DFT results

YAg2Ga2 [I4/mmm, no. 139] was studied in r2SCAN, where its calculated electronic band gap equals 0.00 eV.
Li5BiO5 [C2/m, no. 12] was studied in HSE06, where its formation energy from the elements equals -1.69 eV per atom.
Within PBEsol, Ru2Co4Cu [R3m] is found to have a cell length a of 2.552 Å, a c of 42.98 Å, a density of 10.31 g cm⁻³ and an average nearest-neighbor distance of 2.469 Å.
Within r2SCAN, ZrSnSe2S2 [P-4] (at 1.5 GPa) is found to have a cell length a of 5.614 Å, a c of 10.84 Å, a density of 4.199 g cm⁻³, an average nearest-neighbor distance of 2.460 Å, a smallest first-neighbour distance of selenium of 2.535 Å and a maximum first-shell bond length around selenium of 2.539 Å.
Within r2SCAN, fluorite-type PtSn2 [Fm-3m] is found to have a mean atomic volume of 22.7 Å3/atom. In the lab, it shows a volume of 22.19 Å³/atom (diffraction).
Within rSCAN, Ba2OTe [P4/nmm] (-2% biaxial strain in the (001) plane) is found to have a median optical transition energy of 5.919 eV.
GdYSb2 [R-3m, no. 166] was studied in PBEsol, where its calculated electronic band gap equals 0.00 eV.
lithium azide [R-3m, no. 166] was studied in MACE-MPA-0 (machine-learned potential) (remark: doubtful: the cell is unstable against strain in DFT), where its B_0 equals 34 GPa. In experiments on LiN3 (C2/m), the bulk modulus is 19.1 GPa (equation of state).
Within MACE-MPA-0 (machine-learned potential), Nb2W5 [R-3m] (-2% biaxial strain in the (11-20) plane) is found to have a total energy per atom referenced to zero strain of 21.17 meV atom⁻¹ and an average in-plane stress (σ_xx + σ_yy)/2 (tensile > 0) of -10.60 GPa.
Within rSCAN, NiAl5 [P-3m1] is found to have an electronic density of states near the Fermi level (within about 0.2 eV) of 0.366 states/eV per atom.
Within HSE06, V4CoNi3Si4 [Pmm2, no. 25] (at 6 GPa) is found to have a calculated electronic band gap of 0.00 eV.
Within r2SCAN, Rb2KCu3As2 [R-3m, no. 166] is found to have a strong-absorption edge at α = 10 × 10⁴ cm⁻¹ of 2.014 eV, a spectral reflectance at 589 nm of 34.72 %, a real part of the complex refractive index at 589 nm of 3.683, an Im(ñ) at 589 nm of 0.798, a real part of the complex refractive index at 193 nm of 1.271 and an Im(ñ) at 193 nm of 1.407.
Within LAK, TaAu5 [P4/mmm] (remark: doubtful: it includes the strain energy of another functional's geometry) is found to have a formation energy from the elements of 0.03 eV per atom.
Within r2SCAN+D3(BJ), MoVS4 [R3m, no. 160] is found to have an electronic density of states near the Fermi level (within about 0.2 eV) of 0.170 states/eV per atom, a spin polarisation in the vicinity of the Fermi level of -68.60 % and a highest spin magnetic moment among all atomic sites of 0.986 μB.
Within PBEsol, MoRu5Si4 [P4/mmm, no. 123] is found to have a B_0 of 284 GPa.
Within HSE06, W2AlInS8 [C2/m, no. 12] (C2/m order with 0% unlike pairs) is found to have a density of 5.266 g cm⁻³, an average nearest-neighbor distance of 2.351 Å, a cell length a of 15.63 Å, a lattice parameter b of 6.847 Å, a c of 11.43 Å and a conventional unit cell angle β of 127.8 degrees.
indium monoselenide [I4/mmm, no. 139] (+1% biaxial strain in the (001) plane) was studied in PBEsol, where its mean atomic volume equals 24.7 Å3/atom.
Ag3P11 [Cm, no. 8] (at 3 GPa) was studied in revTPSS, where its direction-averaged hole mass m_h (harmonic mean) equals 0.321 mₑ.
rhombohedral LaGaO3 [R-3c] was studied in PBEsol, where its cell length a equals 5.526 Å, its c equals 13.27 Å, its density equals 7.283 g cm⁻³ and its average nearest-neighbor distance equals 2.060 Å. As measured, it has a = 5.579, c = 13.54 Å (high-temperature, LaAlO3 type, high-temperature phase, hexagonal axes). As measured, LaGaO3 (perovskite, Pnma) has a density of 7.208 g/cm³ (from unit-cell volume).
Within mBJ, H6InGaN2F6 [Cm, no. 8] (-2% biaxial strain in the (001) plane) is found to have a m_e* of 0.70 mₑ.
Within r2SCAN, Cr3Pt5 [P4/mmm, no. 123] is found to have a net magnetic moment μ of 1.23 μB/atom.
Within LDA, BiAsS3 [R3m] is found to have a m_e* of 0.41 mₑ.
Within PBEsol, Fe2PdAlC [P4/mmm, no. 123] (remark: without LO-TO splitting) is found to have a maximum zone-center phonon frequency (no LO-TO splitting) of 711 cm^-1.
bismuth selenide [R-3m, no. 166] (at 2 GPa) was studied in SG4, where its mean atomic volume equals 25.2 Å3/atom. Experimentally, Bi2Se3 (R-3m) at ambient pressure has a volume of 28.38 Å³/atom (diffraction).